Simulation summary

r2SCAN run on Y2ZnIn in Fm-3m finished: DOS within ~0.2 eV of E_F = 0.637 states/eV per atom, average Fermi velocity = 3.807 10⁵ m/s
SCAN0 run on SnBaK2I6 in R3, Ca substituting for K (CaK) (site 1 of 2), 1 in 6 (remark: doubtful) finished: calculated widest DOS gap near the Fermi level E_F = 2.687 eV
HSE06 run on palmierite-type V2Sr3O8, Lu substituting for Sr (Lu_{Sr}) (10-fold site), 1 in 6 finished: calculated widest DOS gap near the Fermi level E_F = 3.703 eV, calculated occupied-unoccupied gap = 0.000 eV, net spin magnetisation per cell = 1 μB, largest atomic spin magnetic moment = 0.961 μB [lab value: undoped V2Sr3O8 (R-3m): band gap 3.45 eV (powder, 295 K, UV-visible diffuse reflectance)]
v2-sregTM run on ZnCoMn2(110) surface in P4mm, 4.0 Å film finished: DOS within ~0.2 eV of E_F = 1.008 states/eV per atom, spin polarization around the Fermi energy = -47.02 %, largest atomic spin magnetic moment = 3.499 μB
PET-OMAD-S (machine-learned potential) run on Ag4Sr4TeS3Br4 in I4mm finished: mean atomic volume = 24.6 Å³ per atom
r2SCAN run on HfGeN2O in Cc (remark: doubtful) finished: directionally averaged hole effective mass (harmonic mean) = 3.000 m₀
r2SCAN run on La2Sr(10-10) surface in P-3m1, 13.1 Å film finished: surface formation energy = 0.64 J m-2
optB88-vdW run on CoCr3 in Pm-3n finished: magnetization M = 0.33 μB/atom
r2SCAN run on Ta2VMoC2 in P3m1, Mn substituting for V, 1 in 4 finished: lattice parameter along the a axis = 3.049 Å, c-axis lattice parameter = 9.411 Å, average distance from the dopant site to its 3 nearest neighbors = 2.003 Å, ΔV/V (per-atom volumes) = -0.895 %
HSE06 run on Mo2WNb3, (010)-cut slab, about 8 Å thick ({100} on the underlying tetragonal axes), with Cu for the outermost Mo finished: electron work function = 3.67 eV
r2SCAN run on Al5Co2 in P6_3/mmc, Sn substituting for Co (SnCo) (12-fold site), 1 in 8 finished: lattice parameter along the a axis = 7.791 Å, c-axis lattice parameter = 7.614 Å, average distance from the dopant site to its 12 nearest neighbors = 2.784 Å, ΔV/V (per-atom volumes) = 5.867 %
PBEsol run on NaLi4NBr2 in R-3m (remark: without LO-TO splitting) finished: maximum zone-center phonon frequency (no LO-TO splitting) = 669 cm^-1
HSE06 run on AuRhMg2 in Fm-3m, neutral Rh-on-Au antisite (RhAu), 32-atom cell, from the pure elements (remark: doubtful: it includes the strain energy of another functional's geometry) finished: E_f = -0.72 eV
PBEsol run on Ag2ClBr(010) surface in Fmm2, 5.9 Å film finished: conduction band minimum below the vacuum level = 4.02 eV
HSE06 run on Hf3Zr3C4N2 in P-3m1, neutral Hf vacancy (next to 6 C), 36-atom cell finished: DOS within ~0.4 eV of E_F = 0.096 states/eV per atom
HSE06 run on Ni2Co3Rh(11-20) surface in P3m1, 7.6 Å film finished: calculated band gap E_g = 0.00 eV